Mn3Rh [P-4m2]
functional: DFT-PBEsol
density of states N(E) averaged over approximately EF ± 0.4 eV: 1.106 states/eV per atom
maximum local spin moment: 2.024 Bohr magnetons
expt.: Mn3Rh (Pm-3m): ordered moment = 3.5 μB (for Mn, triangular structure, neutron diffraction)

Ti₃SnSe₆Te₂ [P3m1], at 4.5 GPa
functional: hybrid DFT (HSE06)
density of states N(E) averaged over approximately EF ± 0.4 eV: 0.273 states/eV per atom

NiZnAs [Pmn21]
functional: AM05
density of states N(E) averaged over approximately EF ± 0.4 eV: 0.417 states/eV per atom

In₂SnGeGa₂Se₆ [Amm2]
functional: rMS-RPBEl
density of states N(E) averaged over approximately EF ± 0.4 eV: 0.359 states/eV per atom

Cr4AlGa [P4/nmm]
functional: HSE12s
density of states N(E) averaged over approximately EF ± 0.4 eV: 0.470 states/eV per atom

Mn₃CrTe₈ [R3̄m]
functional: rev-vdW-DF2+SOC
density of states N(E) averaged over approximately EF ± 0.4 eV: 0.557 states/eV per atom
maximum local spin moment: 2.974 Bohr magnetons
magnitude of the largest atomic orbital magnetic moment: 0.071 Bohr magnetons

InCrTe₄ [P2/m], -4.5% uniaxial strain along [010]
functional: hybrid DFT (HSE06)
remark: doubtful: it relaxed to a cell whose proportions differ from the given one's by over 8%
density of states N(E) averaged over approximately EF ± 0.4 eV: 0.186 states/eV per atom
maximum local spin moment: 3.322 Bohr magnetons
ΔE vs. the undeformed cell: 15.09 meV per atom
uniaxial stress σ (positive in tension): -3.116 GPa

AlCo₈NbTi₂ [Fmmm]
functional: r²SCAN+rVV10
density of states N(E) averaged over approximately EF ± 0.4 eV: 0.872 states/eV per atom

beta-NiMn
functional: hybrid DFT (HSE06)
remark: doubtful: the cell's symmetry or starting geometry may have kept it from a lower structure
density of states N(E) averaged over approximately EF ± 0.4 eV: 0.305 states/eV per atom
maximum local spin moment: 4.187 Bohr magnetons

Ag2FeCuBi2O8 [P-4]
functional: PBEsol+SOC
density of states N(E) averaged over approximately EF ± 0.4 eV: 0.393 states/eV per atom
maximum local spin moment: 2.618 Bohr magnetons
magnitude of the largest atomic orbital magnetic moment: 0.023 Bohr magnetons

rhombohedral perovskite CuLaO₃
functional: v2-sregTM
density of states N(E) averaged over approximately EF ± 0.4 eV: 0.258 states/eV per atom

MnN [I4/mmm], -1% biaxial strain in the (001) plane
functional: DFT (LDA)
density of states N(E) averaged over approximately EF ± 0.4 eV: 0.818 states/eV per atom
maximum local spin moment: 2.257 Bohr magnetons
magneto-crystalline anisotropy energy per atom (positive values indicate an easy axis): 0.121 meV per atom
magnetocrystalline anisotropy energy per unit volume (positive values favor an easy axis): 2.444 MJ/m³
atomic orbital magnetic moment (most magnetic element): -0.003 Bohr magnetons
ΔE vs. the undeformed cell: 3.081 meV per atom
expt.: unstrained MnN (θ, tetragonally distorted rocksalt, I4/mmm): ordered moment = 3.3 μB (for Mn, 298 K, neutron powder diffraction)

Al₈Ni₂PtIrW₄ [Fmm2]
functional: v2-sregTM
density of states N(E) averaged over approximately EF ± 0.4 eV: 0.481 states/eV per atom

Co₈WMoTa₂ [P4̄m2]
functional: DFT-PBEsol
density of states N(E) averaged over approximately EF ± 0.4 eV: 1.596 states/eV per atom

Au₃PdNaC₆N₆ [P312], at 4 GPa
functional: DFT (r2SCAN)
remark: doubtful: the average over energy may be far from the value at the Fermi level itself, and can even change the other way
density of states N(E) averaged over approximately EF ± 0.4 eV: 0.331 states/eV per atom

iron germanium telluride [P6₃/mmc]
functional: hybrid DFT (HSE06)
density of states N(E) averaged over approximately EF ± 0.4 eV: 0.305 states/eV per atom
spin polarization around the Fermi energy: -14.30 %
maximum local spin moment: 3.202 Bohr magnetons
expt.: ordered moment = 1.625 μB (for Fe, saturation moment per Fe at 0 K)

Ni₂BC [Pm]
functional: DFT (r2SCAN)
density of states N(E) averaged over approximately EF ± 0.4 eV: 0.470 states/eV per atom

Co₃CePu₄ [I4/mcm]
functional: DFT (r2SCAN)
remark: doubtful
density of states N(E) averaged over approximately EF ± 0.4 eV: 1.676 states/eV per atom
spin polarization around the Fermi energy: 54.38 %
maximum local spin moment: 4.933 Bohr magnetons

SnGaAgSe₄ [Imma]
functional: WC
remark: doubtful: the average over energy may be far from the value at the Fermi level itself, and can even change the other way
density of states N(E) averaged over approximately EF ± 0.4 eV: 0.278 states/eV per atom

hexagonal Laves phase Cr₂Ta
functional: vdW-DF3-opt1
density of states N(E) averaged over approximately EF ± 0.4 eV: 1.020 states/eV per atom

Co₄SrBaO₈ [P3̄1m]
functional: BEEF-vdW
remark: not the ground state
density of states N(E) averaged over approximately EF ± 0.4 eV: 0.877 states/eV per atom
spin polarization around the Fermi energy: -2.28 %
maximum local spin moment: 1.933 Bohr magnetons

In₂GaFe₅ [P4/mmm], at 20 GPa
functional: DFT (r2SCAN)
density of states N(E) averaged over approximately EF ± 0.4 eV: 0.647 states/eV per atom
spin polarization around the Fermi energy: -46.45 %
maximum local spin moment: 2.836 Bohr magnetons

Sn₃Si₅C₆Ge₂ [P3m1], +1.6% biaxial strain in the (0001) plane, other dimensions held
functional: DFT (r2SCAN)
density of states N(E) averaged over approximately EF ± 0.4 eV: 0.100 states/eV per atom

Ta6Al7 [R-3m]
functional: DFT (r2SCAN)
density of states N(E) averaged over approximately EF ± 0.4 eV: 0.566 states/eV per atom

nickel diselenide [Pa3̄]
functional: DFT (LDA)
density of states N(E) averaged over approximately EF ± 0.4 eV: 0.574 states/eV per atom

Pt₄SnS₃Se₇ [P3m1], -0.75% biaxial strain in the (0001) plane
functional: rev-vdW-DF2
density of states N(E) averaged over approximately EF ± 0.4 eV: 0.233 states/eV per atom
ΔE vs. the undeformed cell: 1.177 meV per atom
mean in-plane stress (negative in compression): -1.248 GPa

NiPd₄ [R3̄m], no spin
functional: DFT (r2SCAN)
density of states N(E) averaged over approximately EF ± 0.4 eV: 1.771 states/eV per atom
relative energy E_rel (FM-initialized state taken as zero): 381.0 meV per Ni atom

MoWB [P4/mbm]
functional: hybrid DFT (HSE06)
density of states N(E) averaged over approximately EF ± 0.4 eV: 0.439 states/eV per atom
Hill-averaged shear modulus GH: 174.3 GPa
E_VRH: 446.5 GPa
elastic tensor component C11: 565.1 GPa
elastic tensor component C12: 225.6 GPa
elastic tensor component C13: 229.0 GPa

Pt₃TaSe₈ [C2/m], at 8 GPa
functional: HSE06+D3(BJ)
density of states N(E) averaged over approximately EF ± 0.4 eV: 0.250 states/eV per atom

Mo₂Ta₄ZrHfC₆ [Pm], +1.5% biaxial strain in the (010) plane, other dimensions held
functional: HSE12s
density of states N(E) averaged over approximately EF ± 0.4 eV: 0.193 states/eV per atom

Al₂Cu₃W [P6₃/mmc]
functional: DFT-PBEsol
density of states N(E) averaged over approximately EF ± 0.4 eV: 0.464 states/eV per atom
Hill-averaged shear modulus GH: 60.19 GPa
E_VRH: 161.2 GPa
elastic tensor component C11: 268.8 GPa
elastic tensor component C12: 137.2 GPa
elastic tensor component C13: 100.8 GPa

Ta3WSe8 [R-3m]
functional: rMS-RPBEl
density of states N(E) averaged over approximately EF ± 0.4 eV: 0.491 states/eV per atom